- Sn$_2$Cd$_4$Sr [P4$_2$/mnm, #136]: r²SCAN E$_{form}$ -0.2 eV per atom
- Pd$_2$Er$_5$Te [I4/mcm, #140]: r²SCAN E$_{form}$ -0.9 eV per atom
- Cu2GeTeS2 [Cc]: r2SCAN+rVV10 E$_{form}$ -0.3 eV per atom
- V$_5$C$_2$ [C2/m, #12]: r²SCAN E$_{form}$ -0.4 eV per atom
- Sr$_2$NiMoO$_6$ (strontium nickel molybdate) [C2/m, #12]: HSE E$_{form}$ -2.4 eV per atom [measured: Sr2NiMoO6 (I4/m): formation enthalpy = -2418 kJ/mol (powder, 298.15 K, drop solution calorimetry)]
- Ba3Co10O17 [R-3m]: r²SCAN E$_{form}$ -1.7 eV per atom
- ZnHg$_4$TeS$_4$ [I$\bar{4}$m2, #119]: r2SCAN+rVV10 E$_{form}$ -0.3 eV per atom
- Al$_3$Ag$_6$Mg [P2$_1$/m, #11]: r²SCAN E$_{form}$ -0.1 eV per atom
- AlMn$_2$ [I4/mmm, #139]: r²SCAN E$_{form}$ -0.2 eV per atom
- Ni$_6$Y$_3$Ge$_2$ [Im$\bar{3}$m, #229]: r²SCAN E$_{form}$ -0.6 eV per atom
- Ga$_2$Zn$_3$Ba$_3$ [Cmcm, #63]: r²SCAN E$_{form}$ -0.3 eV per atom
- BaY$_2$O$_4$ (barium yttrium oxide) [Pnma, #62]: r²SCAN E$_{form}$ -3.6 eV per atom